Simulation summary

According to rev-vdW-DF2, the (110) surface of TaNbC2 (P4/mmm) (6.7 Å film) has a calculated band gap of 0.00 eV. At the HSE06 level, ordered TaAs0.25P0.75 (No. 5) shows a calculated band gap of 0.00 eV. At the PBEsol level, Na2K2HCl3 (No. 139) shows a calculated band gap of 3.87 eV. According to RPBE, a beta-Sn3N4(0001) slab (No. 176) (d_slab = 5.2 Å) (remark: doubtful: the gap is so narrow that the bands may be crossed or inverted) has a calculated band gap of 0.06 eV. Experimentally, bulk Sn3N4 (γ, spinel, Fd-3m) has a band gap of 1.55 eV. According to rev-vdW-DF2, a MnCu(10-10) slab (No. 166) (d_slab = 5.6 Å) (remark: doubtful) has a calculated band gap of 0.00 eV. At the LDA level, the (010) surface of In3Ga3Sb2As4 (Cm) (6.4 Å film) (remark: doubtful: the gap is so narrow that the bands may be crossed or inverted) shows a calculated band gap of 0.11 eV. According to rev-vdW-DF2, PbSb2Te4 (R-3m) has a calculated band gap of 0.16 eV. At the HSEsol level, a ScCuS2(11-20) slab (No. 156) (d_slab = 9.3 Å) shows a calculated band gap of 2.05 eV. Measurements on bulk ScCuS2 (P3m1) find a band gap of 1.8 eV (optical absorption). At the PBEsol level, a rutile GeO2(110) slab (d_slab = 9.5 Å) shows a calculated band gap of 1.03 eV. Experimentally, bulk GeO2 (rutile, P42/mnm) has a band gap of 4.6 eV. According to LDA, a nanosheet of 1T-SnSe2 (No. 164) (3-layer-thick film) has a calculated band gap of 0.52 eV. When bulk SnSe2 (CdI2 type, P-3m1) is measured, the band gap is 1.03 eV (single crystal, 77 K, indirect, forbidden transitions, phonon energy ignored, optical absorption edge). At the HSE06+D3(BJ)-ATM level, GaTeCl (No. 58) shows a calculated band gap of 3.10 eV. According to r²SCAN, an InI(100) slab (No. 63) (d_slab = 4.7 Å) has a calculated band gap of 2.38 eV. At the HSE06@PBE level, an ordered NaCl0.6Br0.4(100) slab (No. 12) (d_slab = 9.1 Å) shows a calculated band gap of 5.53 eV. At the PBE level, CuAl7 (Cmmm) shows a calculated band gap of 0.00 eV. At the PBE+D3(BJ) level, a sheet of Pt2SSe3 (P2/m) (1 layer) shows a calculated band gap of 0.23 eV. At the PBE level, a 2-MnP4(010) slab (d_slab = 21.7 Å) (remark: doubtful) shows a calculated band gap of 0.00 eV. Experiment gives bulk MnP4 (monoclinic 8-layer (8L), C2/c) a band gap of 0.28 eV (single crystal, thermal gap, twice the resistivity activation energy, resistivity vs temperature).